{"compound": "L21 Cu2InMn", "method": "SCAN", "lattice constant a [Å]": 6.146, "experiment": "a = 6.187 Å (Cu2MnAl type)"}
{"compound": "delafossite AgInO2", "method": "BEEF-vdW", "volume [Å³ per atom]": 15.6, "experiment": "volume 14.63 Å³/atom (diffraction)"}
{"compound": "CdGeP2 chalcopyrite", "system": "on the r2SCAN structure", "method": "LAK", "calculated band gap [eV]": 1.69, "experiment": "band gap 1.72 eV (chalcopyrite)"}
{"compound": "SiS2-type BeBr2", "method": "revTPSS", "remark": "it relaxed far from the starting structure", "lattice constant a [Å]": 7.120, "lattice constant b [Å]": 12.978, "lattice constant c [Å]": 5.589, "experiment": "a = 5.569, b = 10.405, c = 5.543 Å (diffraction, on the paper's own axes)"}